Calculated properties

Crystal	Symmetry	System	Functional	Remark	Result	expt.
rhombohedral B2CrMgO6	R-3, No. 148	-	PBE+U	-	ΔE_f -2.65 eV per atom	-
B2 W0.5Mo0.5	-	(001) plane strained biaxially by -0.75%	r²SCAN	-	mean atomic volume 15.6 Å³ per atom	-
monoclinic Ge7Si6Sn	C2, No. 5	(100) plane strained biaxially by +1%	PBEsol	-	total energy per atom referenced to zero strain 2.018 meV per atom; direction-averaged in-plane stress σ_ip (positive for tension) 1.443 GPa	-
tetragonal AgCrCuF6	P42nm, No. 102	-	r²SCAN	-	magnetic moment per atom 0.22 μB/atom	-
ScGeBiSe4	-	sheet	GLLB-SC	-	calculated direct band gap 1.953 eV	-
HfSSe	-	sheet	PBE	-	ΔE_f -1.46 eV per atom	-
rhombohedral ordered Ta0.5Nb0.5C	R-3m, No. 166	-	PBE	-	mean atomic volume 11.3 Å³ per atom	-
fluorite-type tin dioxide	-	at the lattice parameters of ZrO2	PBEsol	without LO-TO splitting	ω_max(Γ) 527 cm^-1	unstrained SnO2 (rutile, P42/mnm): highest zone-centre phonon = 776 cm⁻¹ (single crystal, B2g, Raman)
tungsten ditelluride	-	free-standing 2D crystal, +2% in-plane uniaxial strain perpendicular to the shortest lattice vector	WC	-	calculated energy gap 0.00 eV	-
hexagonal barium vanadium sulfide	P63/mmc, No. 194	-	PBE	-	density of states N(E) averaged over approximately E_F ± 0.2 eV 0.670 states/eV per atom; spin polarization P close to the Fermi level 81.71 %; maximum local spin moment 0.781 μB	-
spinel magnesium thioaluminate	-	-	PBEsol	-	arithmetic mean of the Voigt and Reuss shear moduli 35.18 GPa; E_VRH 92.74 GPa; single-crystal elastic constant C11 109.0 GPa; single-crystal elastic constant C12 72.88 GPa; single-crystal elastic constant C44 54.82 GPa	-
rhombohedral Sb2Se2Te	R3m, No. 160	(0001) plane strained biaxially by -2%	PBE+D3(BJ)	-	total energy per atom referenced to zero strain 6.247 meV per atom; direction-averaged in-plane stress σ_ip (positive for tension) -1.818 GPa	-
monoclinic ordered AlP0.5As0.5	C2, No. 5	-	PBEsol	-	calculated direct band gap 1.429 eV	-
monoclinic ordered Ta0.25Nb0.75As0.5P0.5	Cm, No. 8	-	PET-OMat-S (machine-learned potential)	-	ΔE_f -0.79 eV per atom	-
AlInN2	P3m1	on the lattice of AlGaN2	MACE-MPA-0+D3(BJ) (machine-learned potential)	-	arithmetic mean of the Voigt and Reuss shear moduli 43.96 GPa; E_VRH 125.6 GPa; single-crystal elastic constant C11 360.6 GPa; single-crystal elastic constant C12 240.2 GPa; single-crystal elastic constant C13 241.1 GPa; single-crystal elastic constant C33 503.9 GPa	-
tetragonal Ca2NbO6Sn	P4/mmm, No. 123	-	PBEsol	-	theoretical density 4.981 g cm⁻³; mean nearest-neighbour distance 2.166 Å; lattice constant a 4.003 Å; lattice constant c 8.068 Å; mean bond length between the Ca site and its 12 nearest neighbours 2.838 Å	-
cubic BiCl6K2Tl	Fm-3m, No. 225	-	PET-OMAD-S (machine-learned potential)	-	ΔE_f -1.35 eV per atom	-
monoclinic ordered GaP0.5As0.5	Cm, No. 8	[001] axis strained uniaxially by +0.8%	PBEsol	-	mean atomic volume 21.4 Å³ per atom	-
monoclinic titanium orthosilicate	C2, No. 5	-	r²SCAN	-	calculated direct band gap 4.161 eV	-
Mg4Cr3B5	C2/m	-	PBE	-	ΔE_f 0.29 eV per atom	-
face-centered cubic ruthenium	-	-	PBEsol	-	mean atomic volume 13.4 Å³ per atom	Ru (P63/mmc): volume = 13.57 Å³/atom (diffraction)
orthorhombic Al2GaP3	C222, No. 21	-	LDA	doubtful	electron effective mass m* 0.34 m_e	-
Sc2In3AlN6	Amm2	+3% uniaxial strain along [010], other dimensions held	PBEsol	-	electron effective mass m* 0.17 m_e	-
SnWO5	I4mm	-	HSE06@PBE	-	calculated direct band gap 4.194 eV	-
rhombohedral O6Sc2TiY	R32, No. 155	under 15 GPa	PBE	-	lattice constant a 5.449 Å; lattice constant c 13.21 Å; theoretical density 4.731 g cm⁻³; mean nearest-neighbour distance 1.990 Å; smallest first-neighbour distance of scandium 2.011 Å; distance from scandium to the furthest atom in its first coordination sphere 2.080 Å	-
VF2	P42/mnm	-1% biaxial strain in the (001) plane	PBE	-	strain perpendicular to the (001) plane 0.831 %	-
cubic calcium zirconate	-	-	LDA (VWN)	-	electron effective mass m* 0.51 m_e	-
rhombohedral Co3Li2NiO8	R3m, No. 160	-	PBE	-	mean atomic volume 9.4 Å³ per atom	-
orthorhombic O4TaV	Cmmm, No. 65	-	PBE	-	magnetic moment per atom 0.33 μB/atom	-
orthorhombic ordered In0.5Al0.5Sb	Pmn21, No. 31	(100) plane strained biaxially by -0.75%	PBE	-	mean atomic volume 33.0 Å³ per atom	-
tetragonal GeTeZr	P4/nmm, No. 129	-	r²SCAN	-	arithmetic mean of the Voigt and Reuss shear moduli 35.73 GPa; E_VRH 83.20 GPa; single-crystal elastic constant C11 170.9 GPa; single-crystal elastic constant C12 39.11 GPa; single-crystal elastic constant C13 19.64 GPa; single-crystal elastic constant C33 24.76 GPa	-
trigonal ordered Mg0.25Cd0.25Zn0.5O	P3m1, No. 156	under 4 GPa	GW (G0W0@PBE)	-	calculated direct band gap 1.514 eV	-